revPBE predicts that Zn2In2S5 (R3m, rhombohedral) has a unit-cell parameter a of 3.953 angstrom and a cell parameter along the c axis of 47.262 angstrom. As measured, Zn2In2S5 (R3m) has a = 3.85, c = 46.27 Å (IIIa, 300 K).
HSE predicts that KSb5S8 (Pc) has a unit-cell parameter a of 8.502 angstrom, a b-axis length of 19.807 angstrom, a cell parameter along the c axis of 12.553 angstrom and a crystallographic angle β of 132.35 °.
r2SCAN-L predicts that Mg3Sb2 (P-3m1, trigonal) has a unit-cell parameter a of 4.543 angstrom and a cell parameter along the c axis of 7.213 angstrom. In the lab, it shows a = 4.573, c = 7.229 Å (D5_2).
DFT-LDA gives RuIn3 (P42/mnm) a unit-cell parameter a of 6.915 angstrom and a cell parameter along the c axis of 7.172 angstrom. Experiment gives it a = 6.995, c = 7.236 Å (powder X-ray diffraction).
vdW-DF2 gives Os2Si3 (Pbcn, orthorhombic) a unit-cell parameter a of 11.547 angstrom, a b-axis length of 9.185 angstrom and a cell parameter along the c axis of 5.765 angstrom. In the lab, it shows a = 11.094, b = 8.927, c = 5.551 Å (diffraction, on the paper's own axes).
revPBE+D3 predicts that α-Mn2SiO4 (remark: D3 may have made this false) has a unit-cell parameter a of 10.461 angstrom, a b-axis length of 6.255 angstrom and a cell parameter along the c axis of 4.903 angstrom. In the lab, it shows a = 10.596, b = 6.257, c = 4.902 Å (diffraction, on the paper's own axes).
GGA-PBEsol gives calcite-type FeBO3 (R-3c, rhombohedral) a unit-cell parameter a of 4.610 angstrom and a cell parameter along the c axis of 14.352 angstrom. When it is measured, a = 4.626, c = 14.493 Å (diffraction).
LAK predicts that LiSn2As2 (R-3m, rhombohedral) has a unit-cell parameter a of 4.077 angstrom and a cell parameter along the c axis of 27.154 angstrom.
RPBE predicts that β-FeSO4 has a unit-cell parameter a of 8.890 angstrom, a b-axis length of 7.107 angstrom and a cell parameter along the c axis of 4.966 angstrom. In the lab, FeSO4 (Pnma) shows a = 8.704, b = 6.801, c = 4.787 Å (293 K, diffraction, on the paper's own axes).
revTPSS gives Bi2Ge3O9 (P63/m) a unit-cell parameter a of 6.998 angstrom and a cell parameter along the c axis of 10.034 angstrom. Experimentally, it has a = 7.006, c = 9.786 Å (diffraction).
r²SCAN gives Ag2MoO4 (Fd-3m, cubic) a unit-cell parameter a of 9.300 angstrom. Experiment gives it a = 9.28 Å (H1_1 (spinel type), diffraction).
GGA-PBEsol predicts that CuCd(SeO3)2 (P21/c, monoclinic) has a unit-cell parameter a of 7.483 angstrom, a b-axis length of 10.547 angstrom, a cell parameter along the c axis of 7.188 angstrom and a crystallographic angle β of 93.72 °.
PBE+D3 predicts that In6S7 (P21/m, monoclinic) has a unit-cell parameter a of 9.105 angstrom, a b-axis length of 3.893 angstrom, a cell parameter along the c axis of 17.109 angstrom and a crystallographic angle β of 101.69 °. Experiment gives it a = 9.088 Å (on the paper's own axes).
revTPSS predicts that CaCl2-type CaBr2 has a unit-cell parameter a of 6.646 angstrom, a b-axis length of 6.926 angstrom and a cell parameter along the c axis of 4.370 angstrom. As measured, it has a = 6.584, b = 6.871, c = 4.342 Å (diffraction, on the paper's own axes).
GGA-PBE predicts that C40 NbSi2 (P6222) has a unit-cell parameter a of 4.813 angstrom and a cell parameter along the c axis of 6.612 angstrom. Experimentally, NbSi2 (P6222) has a = 4.8, c = 6.6 Å (hexagonal).
DFT-LDA predicts that KVO3 (Pbcm) has a unit-cell parameter a of 4.991 angstrom, a b-axis length of 10.362 angstrom and a cell parameter along the c axis of 5.563 angstrom. In the lab, it shows a = 5.176, b = 10.794, c = 5.68 Å (diffraction, on the paper's own axes).